SiC [Imm2], at 5 GPa | GFN1-xTB (tight binding) | calculated lowest direct bandgap 1.809 eV; vs observed: SiC (3C, F-43m) at ambient pressure: smallest direct gap 6.0 eV (298 K)
Sr2Y2AgAuSe6 [Amm2] | PBEsol | calculated lowest direct bandgap 1.367 eV
AlN [P42/mnm], -1.5% uniaxial strain along [110] | LDA | calculated lowest direct bandgap 3.978 eV; vs observed: AlN (F-43m): smallest direct gap 5.93 eV (film, spectroscopic ellipsometry)
LiIrSe2 [P-3m1] | DD-RSH-CAM | calculated lowest direct bandgap 1.749 eV
Ge4RuP4 [P1], +3% equibiaxial strain in (001), other strain components zero | DD-r²SCANH | calculated lowest direct bandgap 1.561 eV
Ti2N2O [I4/mmm], on the lattice of Hf2N2O | vdW-DF3-opt1 | calculated lowest direct bandgap 1.044 eV
LiIrS2 [P-3m1] | TPSS | calculated lowest direct bandgap 1.412 eV
La2ZnPdO6 [R-3] | DD-r²SCANH | calculated lowest direct bandgap 3.284 eV
MgHfO3 [R32] | WC | calculated lowest direct bandgap 4.141 eV
Ag2CdTiTe4 [I-42m] | HSE06 | calculated lowest direct bandgap 1.513 eV | hole effective mass m_h* harmonically averaged over directions 0.654 m0
CsBe4P3 [P4/mmm], uniaxial strain ∥ [100]: +1% | HSE06 | calculated lowest direct bandgap 1.524 eV
Ba3Lu4O9 [R3] | B3PW91 | calculated lowest direct bandgap 5.330 eV; vs observed: band gap 5.64 eV (powder, diffuse reflectance)
SrCO3 [R3m], +2% uniaxial strain along [1-100], other dimensions held | HSE06 | calculated lowest direct bandgap 6.441 eV | energy relative to the unstrained structure 2.188 meV per atom | uniaxial stress σ (positive in tension) 2.575 GPa
ordered Hg0.5Mg0.5Se [Pmc21], +1.2% (001) biaxial strain | HSE06 | calculated lowest direct bandgap 1.560 eV | energy relative to the unstrained structure 2.091 meV per atom | mean in-plane stress (negative in compression) 0.992 GPa
K2Li4AsSb [Pmm2] | DD-r²SCANH | calculated lowest direct bandgap 1.867 eV
GeSiCSn [Cc], pressure: 5 GPa | HSE06 | calculated lowest direct bandgap 0.466 eV